Within MS-PBEl, InSbO4 (F-43m) is found to have a volume of 30 Å³ per atom.
Within PET-OMat-S (machine-learned potential), Cl5SbSr4 (Immm) is found to have a volume of 33 Å³ per atom.
Within HSE, Ni5Pt (P-6m2) (remark: doubtful: the cell isn't fully relaxed) is found to have a volume of 12 Å³ per atom.
Br2Sr2Te (R-3m) (+1.5% strain applied along the [0001] axis) was studied in rev-vdW-DF2, where its volume equals 38 Å³ per atom.
Within rVV10, Cu3GaTi2 (P4/mmm) is found to have a volume of 15 Å³ per atom.
rutile vanadium dioxide (P42/mnm) was studied in GGA-PBEsol, where its volume equals 10 Å³ per atom. Experimentally, it has a volume of 9.77 Å³/atom (diffraction).
Within PET-OMat-S (machine-learned potential), zinc aluminate spinel (-2.25% strain applied along the [111] axis) is found to have a volume of 10 Å³ per atom. In the lab, unstrained ZnAl2O4 (Fd-3m) shows a volume of 9.44 Å³/atom (diffraction).
Within HSE, ZnHg3Te4 (Amm2) is found to have a volume of 34 Å³ per atom.
AgBa2Cd3 (R-3m) was studied in GGA-PBEsol, where its volume equals 28 Å³ per atom.
GeHfRu4Zn2 (P4/mmm) was studied in GGA-PBEsol, where its volume equals 14 Å³ per atom.
indium antimonide (InSb) (+2.4% strain applied along the [001] axis) was studied in WC, where its volume equals 35 Å³ per atom. As measured, unstrained InSb (F-43m) has a volume of 34.12 Å³/atom (diffraction).
ordered La2GaSi0.5Ge2.5 (C2) was studied in HSE, where its volume equals 23 Å³ per atom.
CuP2PtSr2 (Amm2) was studied in HSE, where its volume equals 21 Å³ per atom.
ordered NaIn0.5Al0.5Se0.5S1.5 (P1) was studied in PET-OMAD-S (machine-learned potential), where its volume equals 25 Å³ per atom.
Within GGA-PBEsol, CuNa2NbS4 (I-42m) is found to have a volume of 23 Å³ per atom.
CoCuSi2Sr2 (P-4m2) was studied in r²SCAN, where its volume equals 24 Å³ per atom.
AgBr2Rb3 (I4/mmm) was studied in MS0, where its volume equals 44 Å³ per atom.
Within r²SCAN+rVV10, BiITe (P3m1) is found to have a volume of 39 Å³ per atom.
Within PET-OMAD-S (machine-learned potential), L10 IrTa is found to have a volume of 16 Å³ per atom. Measurements on IrTa (Pmma) find a volume of 15.47 Å³/atom (diffraction).
Within r²SCAN, CoSiSr (P4/nmm) is found to have a volume of 23 Å³ per atom.
KRb2TlCl6 (R-3) was studied in r²SCAN, where its volume equals 33 Å³ per atom.
Ba3V2O8 (R-3m) (-1.5% uniaxial strain along [1-100]) was studied in r²SCAN+D3(BJ)-ATM+SOC, where its volume equals 16 Å³ per atom. Experiment gives unstrained Ba3V2O8 (R-3m) a volume of 15.88 Å³/atom (diffraction).
Within SOGGA, BaLi2Mg2Si2 (R-3m) is found to have a volume of 22 Å³ per atom. In experiments on it, the volume is 22.52 Å³/atom (293 K, diffraction).
B2 AlPd (Pm-3m) (biaxially strained by +1.2% in the (001) plane) was studied in r²SCAN+rVV10 (remark: doubtful: the k-mesh, or the interpolation on it, may be too coarse), where its volume equals 14 Å³ per atom.